[HSE06] columbite-type SnO2: calculated least direct gap = 3.21 eV [experiment: SnO2 (Pbcn): band gap 3.74 eV (film, optical transmission)]
[HSE06] monoclinic Pb3Br7 (C2/m, no. 12): calculated least direct gap = 3.04 eV
[HSE06] Rb2Sn2O3 (Pmma): calculated least direct gap = 2.25 eV
[HSE06] rhombohedral Sc2SiI2 (R-3m, no. 166): calculated least direct gap = 1.05 eV
[HSE06] tetragonal InAlCl4 (I4_1/a, no. 88): calculated least direct gap = 4.88 eV
[r2SCAN] BaZnF4 (I41/a): calculated least direct gap = 5.88 eV
[HSE06] hexagonal CsLuSe2 (P6_3/mmc, no. 194): calculated least direct gap = 3.37 eV
[HSE06] AgNO3 (R-3c): calculated least direct gap = 3.46 eV
[HSE06] KLuBr4 (P2/c): calculated least direct gap = 5.75 eV
[r2SCAN] rhombohedral Ra3AcRhO6 (R-3c, no. 167): calculated least direct gap = 2.07 eV
[HSE06] rhombohedral LiNbCl6 (R-3, no. 148): calculated least direct gap = 3.24 eV
[HSE06] sulvanite Cu3VS4 (P-43m): calculated least direct gap = 2.38 eV